## MgZnSe2 [P3m1, #156]
GLLB-SC results
computed lowest direct bandgap: 2.777 eV

## In2GaSb3 [Imm2, #44]
PET-OMAD-S (machine-learned potential) results
polycrystalline shear modulus in the Voigt-Reuss-Hill approximation: 22.04 GPa
Hill Young's modulus E_H: 56.79 GPa
Hill-averaged Poisson ratio: 0.289
theoretical Vickers hardness (H_v, empirical model): 3.327 GPa
longitudinal sound speed in the polycrystalline material: 3.618 km/s
transverse elastic wave velocity in the polycrystal: 1.972 km/s

## In3AlGaN2As3 [Cm, #8]
GGA-PBEsol results
remark: doubtful: it includes the strain energy of another functional's geometry
formation energy: -0.17 eV/atom

## orthorhombic Mo2C, (001) surface, film 7.8 angstroms in thickness
revPBE results
work function Φ: 3.17 eV
observed: Mo2C (phase not stated): work function 4.74 eV

## Ta2CN [P4/mmm, #123]
r²SCAN results
volume per atom: 10.9 A^3/atom

## PtS2 [P-3m1], sheet, 3 layers
HSE03 results
electron affinity (EA): 4.83 eV

## Ga3PAsSb [Cm, #8], (010) surface, film 6.2 angstroms in thickness
PBE0@PBE results
computed band-gap energy: 1.56 eV

## HfTi3O8 [P1, #1]
HSE results
computed band-gap energy: 3.81 eV

## W2Ni3Si Laves phase, (10-10) surface, film 4.1 angstroms in thickness
r²SCAN results
D(E) averaged from about 0.2 eV below to about 0.2 eV above E_F: 1.221 states/eV per atom

## In2NP [P3m1], (11-20) surface, 9.5 Å film
GGA-PBEsol results
electron affinity (EA): 4.74 eV

## InGaSSe [R3m, #160], nanosheet, 4-layer slab
PET-MAD-S 1.6+D3(BJ) (machine-learned potential) results
cleavage energy: 0.34 J/m²

## Rb2Pd3Se4 [Fddd, #70], (010) surface, film 11.1 angstroms in thickness
revPBE results
computed band-gap energy: 0.00 eV

## WO2 [P6_3/mmc, #194]
HSE06@PBE results
computed largest gap near E_F: 1.842 eV
computed E_LUMO − E_HOMO: 1.842 eV

## Co4AlFe3 [Im-3m, #229]
GGA-PBE results
D_calc: 7.715 g/cm^3
mean nearest-neighbor separation: 2.468 Å
unit-cell edge length a: 5.700 Å
average distance between Fe and its 8 nearest neighbours: 2.468 Å
average distance between Al and its 8 nearest neighbours: 2.468 Å

## ScGaInN3 [Pm]
RPBE results
remark: doubtful
m_h* (harmonic average over directions): 0.644 m_e

## Al3V3N8 [R3], Sn substituting for Al, 1 in 6
rSCAN results
remark: doubtful
net spin magnetic moment per cell: 1 μB

## cubic perovskite CsHgF3
PW91 results
volume per atom: 20.1 A^3/atom
observed: volume 19.09 Å³/atom (diffraction)

## Sb2Se3, sheet
r²SCAN results
remark: doubtful: it includes the strain energy of another functional's geometry
formation energy: -0.24 eV/atom

## Mg3Cd3Se5S [P31m, #157]
PBE0@PBE results
computed band-gap energy: 2.84 eV

## BN [P3m1], Zn substituting for B (site 1 of 2), under +1% of biaxial strain in the (0001) plane, 1 in 18
r2SCAN+rVV10 results
net spin magnetic moment per cell: 1 μB
largest single-site spin moment (m_max): 0.192 μB

## D022 ZrAl3
LDA results
formation energy: -0.50 eV/atom
observed: ZrAl3 (D023 tetragonal (tI16), I4/mmm): formation enthalpy -206.4 kJ/mol (298 K, solution calorimetry in liquid Al)

## MgZn3S4 [P3m1], (11-20) surface, 9.6 Å film
HSE06@PBE results
computed band-gap energy: 3.93 eV
observed: Zn0.75Mg0.25S (alloy, P63mc): band gap 3.95 eV (film, 300 K, optical transmission)

## Li4Ag2PbBi [R3m], (11-20) surface, 11.8 Å film
GGA-PBEsol results
remark: doubtful
D(E) averaged from about 0.2 eV below to about 0.2 eV above E_F: 0.263 states/eV per atom

## In3GaN4 [P6_3mc, #186], neutral O in an interstitial position, relative to the pure elements, supercell of 32 atoms
MACE-MPA-0 (machine-learned potential) results
E_form: 0.53 eV